Computed values

formula, space group, system, method, remark, result, measured
Ba3ZnAs2O, #123, external pressure of 2 GPa, r²SCAN, -, onset of strong absorption (10 per μm) 1.908 eV; reflectance at 589 nm 24.02 %; refractive index at 589 nm 2.795; extinction coefficient at 589 nm 0.560; refractive index at 193 nm 1.629; extinction coefficient at 193 nm 1.632, -
pyrite-type PtBi2, #205, -, r²SCAN, -, density of states within about 0.4 eV of the Fermi level 0.347 states/eV per atom, -
C15 TaCo2, -, -, revTPSS, -, volume 12.2 Å³/atom, volume 12.59 Å³/atom (diffraction)
Fe5Ni6Ga, #12, -, PBEsol+DMFT, -, calculated band gap 0.00 eV, -
HgSc4P4Te, #160, constrained to the HgIn4P4Te lattice, MS0, -, calculated smallest direct gap 1.347 eV, -
ordered Ga0.25Al0.75N, #215, -, LDA, -, mean electron mass 0.43 m_e, -
Eu2H3Cl, #164, -, LDA, -, largest spin moment on one atom 6.796 μB, -
Ta2W2Co, #139, -, PBEsol, not the ground state, transverse speed of sound in a polycrystal 2.262 km/s; elastic Debye temperature 304.3 K, -
La2Ni2SnSiAs2, P4mm, +1% biaxial strain in the (001) plane, LDA, -, calculated band gap 0.00 eV, -
VMo2SiN2, #99, -, HSE06, doubtful: it includes the strain energy of another functional's geometry, energy of formation -0.20 eV/atom, -
LiNaAl2Se4, Pmm2, -, M06-SX, doubtful: it includes the strain energy of another functional's geometry, energy relative to the I-42m order -2.099 meV/atom, -
Zn2Sc3AlO8, #166, -, LDA, -, hole mass (harmonic mean over directions) 0.972 m_e, -
ordered Nb3Mo0.25W0.75, #139, +0.5% isotropic strain within the (001) plane, MACE-MPA-0 (machine-learned potential), -, volume 17.7 Å³/atom, -
BeGa2Te4, #82, -, RS-DDH, -, calculated smallest direct gap 1.750 eV, -
ordered Zr0.5Ti1.5B, #2, -0.75% isotropic strain within the (100) plane, r²SCAN, -, lattice constant a 5.534 Å; lattice constant b 5.486 Å; lattice constant c 6.179 Å; density 5.139 g/cm³; mean distance to the nearest neighbour 2.184 Å; shortest distance from Zr to its first shell of neighbours 2.465 Å, -
Ta2Fe3Al, P4/mmm, -, PBEsol, -, volume 13.2 Å³/atom, -
BaMoSe3, #194, external pressure of 2 GPa, PBEsol, -, net moment 0.25 μB/atom, -
Zr6RuCd2, #189, -, SevenNet-l3i5 (machine-learned potential), -, bulk modulus 78 GPa, -
MnFe7, #225, -, PBEsol+DMFT, -, largest lasting moment of a d shell in the paramagnet 2.914 μB; largest instantaneous moment of a d shell 3.299 μB, -
TiFe4Ir, #216, "+2.4% strain along the [001] axis, no transverse cell relaxation", PBEsol, -, net moment 1.18 μB/atom, -
D022 TiAl3, #139, -, PBEsol, -, bulk modulus 112 GPa, "bulk modulus 105.6 GPa (tI8, polycrystal, average of single-crystal constants)"
SiMnSe4, #12, -1% isotropic strain within the (100) plane, PBEsol+DMFT, -, largest lasting moment of a d shell in the paramagnet 3.115 μB; largest instantaneous moment of a d shell 3.355 μB, -
HfPtTe4, #1, -, r2SCAN+D3(BJ), -, volume 29.0 Å³/atom, -
Mg2HgZn2Se5, I-4m2, -, HSEsol, -, calculated smallest direct gap 1.773 eV, -